Simulation summary

With r²SCAN+SOC, we obtain for the (10-10) facet of Zr$_{3}$C$_{2}$N (P-3m1) (thickness t = 8.5 Å) a surface formation energy of 3.8 J m⁻².

With hybrid DFT (HSE06), we obtain for the neutral Si vacancy (site 2 of 4) in NbW$_{3}$Si$_{8}$ (P4/mmm) (48-atom simulation cell, with respect to the elemental phases) (remark: doubtful: it includes the strain energy of another functional's geometry) a formation energy E$_{f}$ of 3.2 eV.

Calculations on a Sn-on-As substitution in lautite (CuAsS) (Pnma) (sublattice concentration 1/16) with DFT (r2SCAN) yield a substitution energy of -0.1 eV.

Calculations on Ca$_{4}$PdN$_{2}$ (Cmcm) with DFT (PBEsol) yield a polycrystalline shear modulus in the Voigt-Reuss-Hill approximation of 33.70 GPa, a Hill-averaged Young's modulus of 86.50 GPa and a ν (Hill average) of 0.283.

Calculations on Ti$_{4}$SiN$_{3}$ (P6$_{3}$/mmc) with SOGGA yield a ΔH$_{f}$ of -1.7 eV atom⁻¹.

With DFT (PBEsol), we obtain for the (010) facet of Ca$_{2}$In (Pnma) (thickness t = 5.3 Å) a D(E) averaged from about 0.2 eV below to about 0.2 eV above E$_{F}$ of 0.783 states/eV per atom.

With DFT (r2SCAN), we obtain for the (001) facet of pyrite-type PbO$_{2}$ (thickness t = 5.4 Å) a surface formation energy of 1.1 J m⁻².

With DFT (r2SCAN), we obtain for the (11-20) facet of BaCuBi (P-6m2) (thickness t = 6.9 Å) a nearest-neighbor distance averaged over all atoms of 2.861 Å, a film thickness (nucleus to nucleus) of 4.947 Å and a shortest interatomic distance of 2.568 Å.

Calculations on an atomically thin sheet of RhPoAt (C2/m) (2L) with HSE06+D3(BJ) yield a computed E$_{g}$ of 0.8 eV.

Calculations on Sb substituting for Ti in corundum-type Ti2O3 (R-3c) (1 in 16) with DFT (r2SCAN) (remark: doubtful) yield a substitution energy of 7.0 eV.

Calculations on a Bi-on-Ir substitution in LaIrSiN (P4/nmm) (sublattice concentration 1/8) with vdW-DF-cx yield a D(E) averaged from about 0.4 eV below to about 0.4 eV above E$_{F}$ of 0.363 states/eV per atom.

With DFT (r2SCAN), we obtain for Zr$_{2}$TiPt$_{2}$Ni (P2$_{1}$/m) (remark: doubtful: the cell and its end members may not have kept one structure) an E$_{mix}$ (ref. Ti$_{3}$Pt$_{2}$Ni and Zr$_{3}$Pt$_{2}$Ni, both P21/m) of 17.58 meV per atom.

With hybrid DFT (HSE06), we obtain for a Rh-on-Co substitution in A15 V$_{3}$Co (sublattice concentration 1/8) a D(E) averaged from about 0.4 eV below to about 0.4 eV above E$_{F}$ of 0.551 states/eV per atom.

Calculations on HfTi$_{2}$N$_{2}$ (Immm) with BEEF-vdW (remark: doubtful: it includes the strain energy of another functional's geometry) yield a ΔH$_{f}$ of -1.5 eV atom⁻¹.

With vdW-DF3-opt1, we obtain for In$_{2}$Ga$_{2}$PAs$_{3}$ (Cmm2) a computed ε(lowest unoccupied) − ε(highest occupied) of 0.061 eV.

With r²SCAN+rVV10, we obtain for cubic CrN (remark: not the ground state) a D(E) averaged from about 0.2 eV below to about 0.2 eV above E$_{F}$ of 0.444 states/eV per atom, an average band velocity magnitude at E$_{F}$ of 2.330 10⁵ m/s, a spin polarization near the Fermi level of 82.78 % and a largest on-site spin moment of 2.862 Bohr magnetons. As measured, it has an ordered moment of 2.4 μB (for Cr, in the orthorhombic phase below the Néel point, by neutron diffraction).